First-principles data

| Formula | Space group | System | Functional | V/N [A^3/atom] | experiment |
|---|---|---|---|---|---|
| ZrNi3Si2 | P6/mmm | - | BEEF-vdW | 13.3 | - |
| Hf4RhZn | P4/mmm | (001) plane strained biaxially by +2% | optB86b-vdW | 19.1 | - |
| AuPd2Pt | P4/mmm | - | optB86b-vdW | 15.6 | - |
| LaMnRuP2 | I-4m2 | - | GGA-PBEsol | 16.2 | - |
| BiCdNaSr | F-43m | - | SevenNet-0 (machine-learned potential) | 31.5 | - |
| ordered Sr2Al0.5Ga1.5O5 | Fmm2 | - | GGA-PBEsol | 13.2 | - |
| Ag | - | - | r2SCAN meta-GGA | 17.3 | volume 17.05 Å³/atom (293 K, diffraction) |
| Cs2SrZn2SeS3 | Cm | - | r2SCAN meta-GGA | 29.0 | - |